Calculated properties

MoNb₂ZrN₄ (P3̄m1); PET-OMAD-S (machine-learned potential); formation energy per atom: -1.10 eV atom⁻¹
MnKSe₂ (R3m); PBEsol (remark: not the ground state); average DOS within approximately ±0.2 eV of the Fermi level: 0.500 states/eV per atom; Fermi velocity averaged over the Fermi surface: 2.135 10⁵ m/s; electron spin polarization in an energy window around EF: 95.88 %; largest on-site spin moment: 3.758 μB
ZnCoCrSi (F4̄3m), under 6 GPa pressure; PBE; total density of states (TDOS) at EF: 0.506 states/eV per atom; Fermi velocity averaged over the Fermi surface: 3.121 10⁵ m/s; electron spin polarization in an energy window around EF: 100 %; largest on-site spin moment: 2.199 μB
hcp scandium (P6₃/mmc); PBE (remark: without LO-TO splitting); highest phonon wavenumber at q = 0 (without LO–TO splitting): 227 cm^-1; vs measured: highest zone-centre phonon = 230.5 cm⁻¹ (inelastic neutron scattering)
ordered Sn₀.₂Si₀.₃Ge₀.₅ (I4̄m2); PBEsol (remark: without LO-TO splitting); highest phonon wavenumber at q = 0 (without LO–TO splitting): 379 cm^-1
HgZnS2 (R3m), +3% biaxial strain in the (0001) plane, other dimensions held; PET-OMat-S (machine-learned potential); E_strain: 15.87 meV/atom; average in-plane stress (σxx + σyy)/2 (tensile > 0): 3.376 GPa
Fe₂BiTiO₆ (R3), under 12 GPa pressure; SCAN; average DOS within approximately ±0.2 eV of the Fermi level: 0.712 states/eV per atom; electron spin polarization in an energy window around EF: -22.60 %; largest on-site spin moment: 3.830 μB
CuLaS₂ (P2₁/c), under 16 GPa pressure; B3LYP; calculated VBM–CBM gap: 2.30 eV